Computed values

HSE06 run on Ca2Hg2Zn3S7 in No. 8 finished: mean distance from Ca to its 4 nearest neighbours = 2.697 Å
HSE06 run on TlCr5Se8 in No. 12 finished: theoretical widest gap near the Fermi level = 0.882 eV, theoretical gap between filled and empty levels = 0.882 eV, largest spin moment on one atom = 3.157 μB
HISS run on Mg6PtAg2(10-10) slab in No. 164, film 16.2 angstroms in thickness finished: theoretical band gap = 0.00 eV
SOGGA run on Ba3Pt7Ga2 in C2/m, (100) surface, 13.8 Å film finished: theoretical band gap = 0.00 eV
PBEsol+DMFT run on Zr4Fe3RuCo16 in No. 215 finished: largest lasting moment of a d shell in the paramagnet = 2.643 μB, largest instantaneous moment of a d shell = 2.825 μB
PBEsol run on W6Fe7 in R-3m (remark: doubtful) finished: volume = 12.5 Å³ per atom
BEEF-vdW run on KBS2 in R-3c, (10-11) surface, 10.7 Å film (remark: doubtful: it includes the strain energy of another functional's geometry) finished: surface energy = 0.25 J/m²
r²SCAN run on CrFe2Rh3(010) slab in No. 65, film 16.8 angstroms in thickness (remark: doubtful) finished: work function = 4.61 eV
PBEsol+DMFT run on WMoAs2Br2 in No. 156, S substituting for Br (next to 3 Mo), 1 in every 8 substituted finished: largest lasting moment of a d shell in the paramagnet = 0.088 μB, largest instantaneous moment of a d shell = 1.729 μB
PBEsol run on TbRu2P2(100) slab in No. 139, film 6.0 angstroms in thickness finished: work function = 4.14 eV
r²SCAN run on Pd7Au in No. 225 finished: density of states within about 0.4 eV of the Fermi level = 1.482 states/eV per atom
TM run on ZrNbNiP(010) slab in No. 11, film 7.1 angstroms in thickness (remark: doubtful: it includes the strain energy of another functional's geometry) finished: surface energy = 2.66 J/m²
r²SCAN run on Be8Se5O3 in Cm finished: volume = 12.9 Å³ per atom
r²SCAN run on TiTaNb2C3 in R3m, neutral C vacancy (site 3 of 3), 28-atom cell finished: density of states within about 0.4 eV of the Fermi level = 0.364 states/eV per atom
PBEsol run on Ti4FeRh(101) slab in No. 123, film 8.6 angstroms in thickness finished: work function = 3.38 eV
OFR2 run on Nb2MoGe6(001) slab in No. 21, film 6.7 angstroms in thickness (remark: doubtful: it includes the strain energy of another functional's geometry) finished: surface energy = 1.82 J/m²
HSE06 run on Ca2W2N5(001) slab in No. 12, film 22.8 angstroms in thickness finished: density of states within about 0.2 eV of the Fermi level = 0.172 states/eV per atom
N12 run on Cu4Ga3AlO8 in P2/m, Ag substituting for Cu (site 1 of 2), 1 in 8 (remark: doubtful: it includes the strain energy of another functional's geometry) finished: substitution energy = 0.62 eV
r²SCAN run on ferrous fluoride (FeF2) in No. 12, (110) slab, film 12.0 angstroms in thickness (remark: not the ground state; doubtful: it includes the strain energy of another functional's geometry) finished: surface energy = 0.38 J/m²
PBEsol run on TiTa4W5(110) slab in No. 123, film 6.8 angstroms in thickness finished: density of states within about 0.2 eV of the Fermi level = 0.996 states/eV per atom
r²SCAN+SOC run on LiBaBi in No. 194, Sb substituting for Bi, 1 in every 8 substituted (remark: doubtful: it includes the strain energy of another functional's geometry) finished: substitution energy = -0.41 eV
SevenNet-l3i5 (machine-learned potential) run on SnGeSi4 in No. 6, Ga substituting for Si (site 4 of 8), 1 in every 16 substituted finished: substitution energy = -0.17 eV
GW (G0W0 from r²SCAN) run on dipotassium pentaselenide (K2Se5) in No. 12, (010) slab, film 12.4 angstroms in thickness finished: theoretical band gap = 2.16 eV
PBEsol run on YPt2Pd in No. 123, neutral Y vacancy defect, 32-atom supercell, elemental reference states finished: formation energy = 5.84 eV
HSE06 run on Ba4Rh2AuZn(11-20) slab in No. 187, film 11.3 angstroms in thickness (remark: doubtful: it includes the strain energy of another functional's geometry) finished: surface energy = 0.46 J/m²
HSE06 run on In2Ga5PAs6 in No. 160, neutral O in an interstitial position, 42-atom supercell, elemental reference states finished: formation energy = -0.92 eV
MACE-MPA-0 (machine-learned potential) run on LaZnSi in No. 119 finished: lowest optical phonon at the zone centre (negative if imaginary) = 93.69 cm⁻¹
EAM (force field) run on Ti3AlCu12 in Fmm2 finished: shear modulus (Hill average) = 27.57 GPa, Young's modulus (Hill average) = 73.98 GPa, highest zone-centre vibration of the computed cell = 290.6 cm⁻¹, energy of mixing from TiCu3 and AlCu3 in the Pmmn structure = -1.143 meV/atom, Poisson's ratio (Hill average) = 0.342, longitudinal speed of sound in a polycrystal = 3.991 km/s
r²SCAN+rVV10 run on rubidium nickel tribromide (RbNiBr3) in No. 194 (remark: not the ground state) finished: volume = 28.1 Å³ per atom [lab value: volume = 28.40 Å³/atom (diffraction)]
HSE06 run on PtPd4Cu4 in I4/mmm, (001) surface, 5.6 Å film finished: density of states within about 0.2 eV of the Fermi level = 0.285 states/eV per atom
r²SCAN+D3(BJ) run on In5Ga3Te2Se6 in No. 8 finished: hole mass (harmonic mean over directions) = 0.251 m_e
r²SCAN run on Ta2Pd3(110) slab in No. 139, film 6.0 angstroms in thickness finished: surface energy = 2.26 J/m²